Formula, Symmetry, Case, Method, Result, observed
Li3Fe2F7, C2/c, -, r2SCAN, largest spin moment on one atom 3.690 μB, -
Al2 Gd1 O6 Yb1, "P-3m1, trigonal", -, PBEsol, density 6.856 g/cm³; mean distance to the nearest neighbour 1.929 Å; lattice constant a 3.435 Å; lattice constant c 11.38 Å; mean distance from the Gd site to its 6 nearest neighbours 2.263 Å, -
Nb1 O6 Pb2 Sc1, "Pmm2, orthorhombic", -1.6% [010] uniaxial strain, PBEsol, computed band gap 2.26 eV, "unstrained Nb1 O6 Pb2 Sc1 (alloy, Pm-3m): band gap = 3.2 eV (optical absorption edge)"
tetragonal SrHfO3, -, -, HSE06@PBE, computed smallest direct gap 5.939 eV, "SrHfO3 (Pnma): band gap = 6.1 eV (film, spectroscopic ellipsometry)"
Al1 In1 N4 Sc2, "P2/m, monoclinic", ε_biax = -1% in the (001) plane, GW (G0W0 from PBE), computed band gap 2.50 eV, -
Ni1 Pt1 S1 Te1, "R3m, rhombohedral", -, rev-vdW-DF2, energy of formation -0.16 eV per atom, -
Pd2 Pt1 Si4 Ti1, "Pm, monoclinic", "uniaxial strain ∥ [010]: -3%, transverse dimensions constant", PBEsol, "density of states within about 0.2 eV of the Fermi level 0.568 states/eV per atom; energy relative to the unstrained cell 7.908 meV/atom; uniaxial stress, positive in tension -5.512 GPa", -
wurtzite InSb, "P63mc, hexagonal", -, PBE, lattice constant a 4.680 Å; lattice constant c 7.700 Å; density 5.379 g/cm³; mean distance to the nearest neighbour 2.871 Å; shortest distance from Sb to its first shell of neighbours 2.871 Å; longest distance from Sb to its first shell of neighbours 2.881 Å, "InSb (P63mc): a = 4.571, c = 7.522 Å (nanostructure, X-ray diffraction); InSb (cubic, F-43m): density = 5.775 g/cm³ (300 K)"
In1 N6 Sc4 Y1, "Cm, monoclinic", sheared by +1.2% between the [010] and [001] axes, r2SCAN, lowest optical phonon at the zone centre (negative if imaginary) 121.4 cm⁻¹; mean electronic relative permittivity 8.774; long-wavelength refractive index (mean over directions) 2.962, -
Hf2ZrC2N, P3m1, +1.2% biaxial strain in the (0001) plane, PBE, lattice constant a 3.317 Å; lattice constant c 7.977 Å; density 10.62 g/cm³; mean distance to the nearest neighbour 2.310 Å; shortest distance from C to its first shell of neighbours 2.287 Å; longest distance from C to its first shell of neighbours 2.354 Å, -
TaNbNi2Al4, Cm, +2.25% biaxial strain in the (001) plane, PBEsol, lattice constant a 9.128 Å; lattice constant b 3.849 Å; lattice constant c 7.369 Å; density 7.088 g/cm³; mean distance to the nearest neighbour 2.629 Å; shortest distance from Ni to its first shell of neighbours 2.604 Å, -
As3 Ga4 P1, "P-43m, cubic", -, CHGNet 0.3.0 (machine-learned potential), Vickers hardness (empirical estimate) 1.325 GPa; longitudinal speed of sound in a polycrystal 3.635 km/s; transverse speed of sound in a polycrystal 1.345 km/s; elastic Debye temperature 160.1 K, -